Computed values

When hcp erbium is calculated with rVV10, the V/N is 30.8 Å3/atom. Experimentally, it has a volume of 30.64 Å³/atom (diffraction).
When terbium tetraboride [P4/mbm] is calculated with LAK, the C33 is 458 GPa, the C44 is 119 GPa and the C66 is 146 GPa.